Calculated properties

Task: estimate the PET-OMat-S (machine-learned potential) result for Mg2ZnO3 (P-3m1) (-0.75% (0001) biaxial strain).
Answer: ΔE vs. the undeformed cell 1.244 meV per atom and mean in-plane normal stress in the tension-positive convention -2.713 GPa

Q: What does SCAN give for Ga3Al3As2Sb4 (Cm) (remark: doubtful: it includes the strain energy of another functional's geometry)?
A: The formation enthalpy is -0.25 eV/atom.

Task: estimate the DFT (PBEsol) result for KLa2TaO6 (P2_1/c).
Answer: volume 15.4 Å^3/atom

Q: What does revPBE give for an ultrathin sheet of zirconium(IV) selenide?
A: The calculated smallest valence-to-conduction band gap at the same k-point is 1.121 eV.

Q: What does r2SCAN+rVV10 give for TaTiSi2 (Cmmm)?
A: The near-Fermi-level density of states (DOS, window half-width ≈ 0.2 eV) is 0.474 states/eV per atom.

Task: estimate the r2SCAN+D3(BJ) result for CdSnO2 (P4/nmm).
Answer: calculated band gap Eg 1.04 eV

Q: What does DFT-LDA give for HfW2 (Fd-3m) (using the HfV2 cell parameters)?
A: The near-Fermi-level density of states (DOS, window half-width ≈ 0.2 eV) is 0.416 states/eV per atom.

Task: estimate the DFT (PBEsol) result for BaAlSi (P-6m2) (-1% biaxial strain in the (0001) plane).
Answer: volume 26.5 Å^3/atom

Task: estimate the rev-vdW-DF2 result for Sc3GaGe (Pm-3m).
Answer: compression modulus 58 GPa

Q: What does DFT (PBEsol) give for CoNiO2 (R-3m)?
A: The net magnetic moment μ is 0.25 μ_B/atom.

Task: estimate the MACE-MPA-0 (machine-learned potential) result for NiCuAl2 (P4/mmm) (-1.5% (110) biaxial strain).
Answer: volume 12.3 Å^3/atom

Task: estimate the DFT (PBEsol) result for LiPt2S3 (R-3m) (remark: doubtful).
Answer: static εr 27.7

Q: What does HSE06 hybrid DFT give for MnNiCl4 (Cmmm) (sheared by +1.5% between the [001] and [010] axes)?
A: The maximum spin magnetic moment on a single atom is 4.528 μ_B.

Task: estimate the MACE-MPA-0 (machine-learned potential) result for LaCeCu2Sn2 (P-3m1) (-1.5% biaxial strain in the (11-20) plane).
Answer: volume 23.9 Å^3/atom

Task: estimate the DFT-LDA result for rock-salt germanium carbide (-1.5% (001) biaxial strain).
Answer: wavenumber of the lowest-lying optical phonon at the Brillouin zone centre (negative if imaginary) -136.6 cm⁻¹

Task: estimate the SevenNet-0 (machine-learned potential) result for IrCo2Al (P4/mmm) (remark: doubtful: it relaxed to a cell whose proportions differ from the given one's by over 8%).
Answer: C44 111.4 GPa, Poisson's ratio (Hill) 0.367, polycrystalline P-wave velocity 5.447 km s⁻¹, transverse elastic wave velocity in the polycrystal 2.495 km s⁻¹ and θD from the mean sound velocity 362.8 K

Q: What does DFT (PBE) give for an ultrathin sheet of tungsten(IV) sulfide (ε = +4.5% along the shortest lattice translation, zero transverse strain)?
A: The wavenumber of the lowest-lying optical phonon at the Brillouin zone centre (negative if imaginary) is 275.7 cm⁻¹.

Q: What does DFT (PBE) give for MgNi2P (Pnma)?
A: The unit-cell parameter a is 6.442 Å, the b-axis lattice constant is 6.346 Å and the c-axis length is 5.010 Å.
When MgNi2P (Pnma) is measured, a = 6.477, b = 6.364, c = 5.001 Å (Guinier X-ray powder diffraction, on the paper's own axes).

Q: What does DFT (PBEsol) give for hafnium germanate (I-4m2) (6 GPa) (remark: doubtful)?
A: The volume is 12.0 Å^3/atom.
Experiment gives HfGeO4 (I41/a) at ambient pressure a volume of 10.34 Å³/atom (diffraction).

Task: estimate the DFT (PBEsol) result for HfMoCN (R3m).
Answer: near-Fermi-level density of states (DOS, window half-width ≈ 0.2 eV) 0.389 states/eV per atom and average vF 5.212 10⁵ m/s

Task: estimate the r2SCAN meta-GGA result for an ultrathin sheet of Hf2Sn2TeS3Se4.
Answer: CBM depth below vacuum 5.85 eV

Q: What does r2SCAN+rVV10 give for CaSrTi2O6 (Pmm2)?
A: The CBM effective mass is 0.70 m_e.

Q: What does HSE06@PBE give for trilithium antimonide (Fm-3m)?
A: The calculated band gap Eg is 1.19 eV.
In experiments on Li3Sb (Fm-3m), the band gap is 1.25 eV (β).

Q: What does DFT-LDA give for ordered AlAs0.5Sb0.5 (R3m) (+0.75% (0001) biaxial strain)?
A: The wavenumber of the lowest-lying optical phonon at the Brillouin zone centre (negative if imaginary) is 56.91 cm⁻¹.

Task: estimate the r2SCAN meta-GGA result for ZrW (Cmmm) (using the ZrTa cell parameters).
Answer: transverse elastic wave velocity in the polycrystal 1.866 km s⁻¹ and θD from the mean sound velocity 229.9 K

Task: estimate the SevenNet-l3i5 (machine-learned potential) result for Ba2HfPbO6 (P4/mmm).
Answer: arithmetic mean of the Voigt and Reuss shear moduli 77.14 GPa, aggregate Young's modulus Y (VRH) 192.3 GPa, Poisson's ratio (Hill) 0.247, polycrystalline P-wave velocity 5.342 km s⁻¹, transverse elastic wave velocity in the polycrystal 3.098 km s⁻¹ and θD from the mean sound velocity 409.4 K

Task: estimate the MACE-MPA-0 (machine-learned potential) result for Sr2FeSnO6 (P4/mmm).
Answer: volume 13.0 Å^3/atom

Task: estimate the DFT (PBE) result for SbNiO3 (R3) (remark: doubtful).
Answer: CBM effective mass 2.87 m_e

Q: What does PBE+U give for ordered Mg0.25Zn0.75O (I-42m) (+2.4% (001) biaxial strain)?
A: The calculated band gap Eg is 1.76 eV.
In experiments on Mg0.25Zn0.75O (alloy, P63mc), the band gap is 3.83 eV (film, optical absorption).

Q: What does HSEsol give for an ultrathin sheet of CrPCl (+2% in-plane uniaxial strain perpendicular to the shortest lattice vector) (remark: doubtful)?
A: The ionisation energy is 6.96 eV.

Q: What does r2SCAN meta-GGA give for IrCu2In (R3m) (2.5 GPa)?
A: The unit-cell parameter a is 4.277 Å, the c-axis length is 21.45 Å, the density is 12.73 g/cm3, the average nearest-neighbour interatomic distance is 2.575 Å and the mean radius of the first coordination shell around the indium site is 2.747 Å.

Task: estimate the PBE+U result for MgNi3Mn4O12 (Im-3).
Answer: net magnetic moment μ 0.30 μ_B/atom